DFT results

## Zn3PBi (Pmm2, No. 25)
MACE-MPA-0 (machine-learned potential) results
E_f: 0.04 eV/atom

## Na2LiGdGa8 (P6/mmm, No. 191)
PBE+U results
lattice constant a: 4.414 Å
c-axis length: 14.91 Å

## IrAgRuAl9 (P4mm, No. 99)
MACE-MPA-0 (machine-learned potential) results
E_f: -0.26 eV/atom

## NaICl2 (R-3m)
GW (G₀W₀@PBE) results
calculated E_g^dir: 4.405 eV

## Rb4HCl3 (P4/mmm, No. 123), biaxially strained by -1.5% in the (100) plane
PBE results
elastic strain energy: 2.019 meV/atom
average of the two in-plane principal stresses (tension taken as positive): -0.412 GPa

## LaMn2Ge2 (I4/mmm, No. 139), -4.5% biaxial strain parallel to (001), zero out-of-plane strain
PBE results
net spin moment: 0.73 μB/atom
experiment: unstrained LaMn2Ge2 (ThCr2Si2 type, I4/mmm): saturation moment per atom 0.6 μB (powder, 4.2 K, at 20 kOe, Faraday method)

## hexagonal La2O2S (P-3m1), +2.4% biaxial strain in the (10-10) plane
SevenNet-0 (machine-learned potential) results
cell volume per atom: 20.4 Å3/atom
experiment: unstrained La2O2S (P-3m1): volume 19.70 Å³/atom (diffraction)

## Zn3S2Se (P3m1)
GW (G₀W₀@LDA) results
calculated E_g^dir: 2.289 eV

## HfCrTiN3 (P3m1, No. 156)
PBEsol results
remark: not the ground state
net spin moment: 0.30 μB/atom

## LiNbO3-type magnesium metasilicate
HSE06@PBE results
calculated energy band gap: 7.55 eV
experiment: MgSiO3 (enstatite, Pbca): band gap 8.8 eV (300 K, normal-incidence specular reflectance)

## TaNi (Pm-3m, No. 221), constrained to the TaRu lattice
LDA results
DOS near E_F (about ±0.2 eV): 1.441 states/eV per atom
average v_F: 3.159 10⁵ m/s
largest on-site spin moment: 0.000 μ_B

## corundum-type gallium sesquioxide
PET-OMAD-S (machine-learned potential) results
cell volume per atom: 9.7 Å3/atom
experiment: Ga2O3 (C2/m): volume 10.44 Å³/atom (273 K, diffraction)

## TiPN3 (Amm2, No. 38)
PET-OMAD-S (machine-learned potential) results
E_f: -0.97 eV/atom

## As3GaN4 (P3m1)
SevenNet-l3i5 (machine-learned potential) results
remark: without LO-TO splitting
top zone-centre optical mode: 667 cm⁻¹

## CoCu (P6_3/mmc, No. 194)
PBE results
DOS near E_F (about ±0.4 eV): 0.974 states/eV per atom
spin polarization around the Fermi energy: -63.19 %
largest on-site spin moment: 1.595 μ_B

## K4Au6S5 (P31m, No. 157)
PW91 results
calculated energy band gap: 2.28 eV